Calculated properties

non-SCC DFTB (tight binding) gives orthorhombic SiO₂ (silicon dioxide) (Pna2₁) (under uniaxial strain of +2.4% in the [001] direction) a strain-induced change in total energy of 1.841 meV/atom and a uniaxial stress (tension positive) of 1.768 GPa.
SevenNet-l3i5 (machine-learned potential) predicts that trigonal NiRhAl₃ (P3m1) has an atomic volume of 15 A^3/atom.
rSCAN gives Ta3TiC4 (Pm-3m) an atomic volume of 11 A^3/atom.
LDA gives hexagonal CdZnS₂ (P-6m2) (keeping the HgZnS₂ lattice) a calculated band-gap energy of 0.4 eV.
rVV10 predicts that rhombohedral InAlSeTe₂ (R3m) has an atomic volume of 29 A^3/atom.
B3LYP predicts that 2H-WSe2 (P63/mmc) has a calculated band-gap energy of 1.9 eV. Measurements on it find a band gap of 1.23 eV.
PBEsol gives rhombohedral AuInSTe (R3m) (remark: doubtful: the average over energy may be far from the value at the Fermi level itself, and can even change the other way) a D(E) averaged from about 0.2 eV below to about 0.2 eV above EF of 0.087 states/eV per atom.
PET-MAD-S 1.6 (machine-learned potential) gives tetragonal Y₄Ga₃AlN₈ (P-4) a formation energy from the elements of -1.2 eV per atom.
revTPSS gives rhombohedral Zr₄C₃N (R-3m) (-2.25% equibiaxial strain in (0001), other strain components zero) a calculated band-gap energy of 0.0 eV.
rev-vdW-DF2 predicts that ZrMoS4 (P2/m) (at 4 GPa) has a lattice parameter a of 5.541 Å, a b-axis length of 3.348 Å, a c-axis lattice parameter of 5.820 Å, a volumetric mass density of 4.851 g cm⁻³, a mean distance to the closest neighbouring atom of 2.449 Å and a shortest Mo–X distance (X in the first shell) of 2.435 Å.
MACE-MPA-0 (machine-learned potential) gives orthorhombic NbMoPt₂ (Pmm2) a Hill-averaged shear modulus GH of 96.57 GPa, a Hill-averaged Young's modulus of 256.9 GPa, a Voigt-Reuss-Hill Poisson ratio ν_VRH of 0.330, a vL (polycrystal) of 5.005 km s⁻¹, a transverse sound velocity vt of the polycrystalline aggregate of 2.520 km s⁻¹ and a θD from the mean sound velocity of 335.2 K.
SevenNet-l3i5+D3(BJ) (machine-learned potential) predicts that tetragonal LaTaO₄ (lanthanum tantalate) (P-4m2) (remark: doubtful) has an atomic volume of 11 A^3/atom. Experiment gives LaTaO4 (Cmc21) a volume of 13.61 Å³/atom (diffraction).
RPBE+D3 gives tetragonal KSrBr₃ (P4/mbm) (remark: doubtful) a directional harmonic mean hole mass ⟨1/mh*⟩⁻¹ of 1.582 m_0.
PBEsol predicts that an isolated sheet of ZnSnBr₆ (in-plane εxx = εyy = +2%) has a calculated band-gap energy of 2.1 eV.
PET-OMat-S (machine-learned potential) predicts that monoclinic PtPdSi₂ (P2₁/m) (under uniaxial strain of +2.4% in the [001] direction) has a strain-induced change in total energy of 4.535 meV/atom and a uniaxial stress (tension positive) of 3.666 GPa.
r2SCAN gives cubic Ba₂ZrSnO₆ (Fm-3m) (+3.6% [001]/[110] shear strain) (remark: doubtful) an electron effective mass of 0.46 m_0.
PBE predicts that trigonal KAuSeO₆ (P312) (under 12 GPa) has an atomic volume of 13 A^3/atom.
LDA gives rhombohedral BaTiO3 (R3m) (-1.5% biaxial strain in the (0001) plane) a mean high-frequency relative permittivity of 5.745, a long-wavelength refractive index n∞ averaged over polarisation directions of 2.397 and a signed birefringence (nε − nω) of -0.112. Experimentally, unstrained BaTiO3 (P4mm) has an electronic permittivity of 5.8 (square of refractive index). Experimentally, unstrained BaTiO3 (perovskite, P4mm) has a refractive index of 2.4. Experimentally, unstrained BaTiO3 (tetragonal, P4mm) has a size of the birefringence of 0.055 (single crystal, at 589 nm, 298 K).
PBE predicts that rutile vanadium dioxide (P4₂/mnm) has a volumetric mass density of 4.612 g cm⁻³, a mean distance to the closest neighbouring atom of 1.923 Å, a lattice parameter a of 4.586 Å, a c-axis lattice parameter of 2.840 Å and a V-site bond length averaged over the 6 nearest neighbours of 1.931 Å. In the lab, it shows a density of 4.65 g/cm³ (C4 (rutile type)) and a = 4.554, c = 2.856 Å (tetragonal VO2(R), above the 68 C transition).
PBEsol predicts that a sheet of SnNb2Se6 has a WF of 5.2 eV.
PET-MAD-S 1.6 (machine-learned potential) gives PtNiAl2 (Pmn21) (-3% uniaxial strain along [010]) a strain-induced change in total energy of 4.528 meV/atom and a uniaxial stress (tension positive) of -3.493 GPa.
PBEsol gives orthorhombic NiWMo₂ (Cmm2) (under uniaxial strain of -0.8% in the [100] direction) a lattice parameter a of 3.193 Å, a b-axis length of 4.236 Å, a c-axis lattice parameter of 8.406 Å, a volumetric mass density of 12.69 g cm⁻³, a mean distance to the closest neighbouring atom of 2.560 Å and a shortest Ni–X distance (X in the first shell) of 2.526 Å.
SevenNet-0 (machine-learned potential) predicts that orthorhombic FeSb₂ (iron diantimonide) (Pnnm) has an atomic volume of 20 A^3/atom. As measured, it has a volume of 20.94 Å³/atom (diffraction).
PBE+D3(BJ) gives trigonal HfTe₂ (hafnium ditelluride) (P-3m1) a volumetric mass density of 8.408 g cm⁻³, a mean distance to the closest neighbouring atom of 2.870 Å, a lattice parameter a of 3.883 Å, a c-axis lattice parameter of 6.559 Å and a Te-site bond length averaged over the 3 nearest neighbours of 2.870 Å. When it is measured, a = 3.95, c = 6.66 Å (hexagonal).